Computed values

1. Au5In (P2/m): DFT (PBEsol) ΘD (elastic) 151.7 K
2. vacancy-ordered double perovskite potassium hexachlorotitanate, neutral Cu_i center, 36-atom cell, chemical potentials of the pure elements: DFT (PBEsol) E_f 1.1 eV
3. Cu2MnSiSe4 (Pmn21): DFT-LDA largest local magnetic moment (spin contribution) 4.320 μB
4. Sc4IrCo2 (R-3m), neutral Co-on-Ir antisite, 28-atom cell, from the pure elements: HSE06 hybrid DFT (remark: doubtful: it includes the strain energy of another functional's geometry) E_f 2.3 eV
5. Ag2HgSiSe4 (I-42m): PET-MAD-S 1.6 (machine-learned potential) volume per atom 26 Å3/atom
6. YPt2Ge (Pnma), (001) surface, 8.3 Å film: DFT (PBEsol) specific surface energy 1.5 J/m2
7. chromium antimony triselenide (Pnma, #62): DFT-LDA largest local magnetic moment (spin contribution) 3.339 μB
8. Ga3Ir2Pd (110) (P4/mmm, #123), 4.1 Å thick layer: HSE06 hybrid DFT mean density of states in a window of roughly ±0.2 eV centred on EF 0.610 states/eV per atom
9. AuI4K5 (I4/mmm, #139): DFT (PBEsol) volume per atom 42 Å3/atom
10. LaPd3S4 (Pm-3n): r2SCAN meta-GGA a-axis lattice constant 6.764 Å [measured: a = 6.739 Å (cubic NaPt3O4 type, 300 K, powder XRD)]
11. AgAuScY (F-43m, #216), neutral Sc_Au center, cell size N_atoms = 32: HSE06 hybrid DFT mean density of states in a window of roughly ±0.4 eV centred on EF 0.589 states/eV per atom
12. Ba2GaTe4 (P21/m), Bi substituting for Te (site 2 of 3), 1 in 16: r2SCAN meta-GGA (remark: doubtful: the k-mesh, or the interpolation on it, may be too coarse) mean density of states in a window of roughly ±0.4 eV centred on EF 0.267 states/eV per atom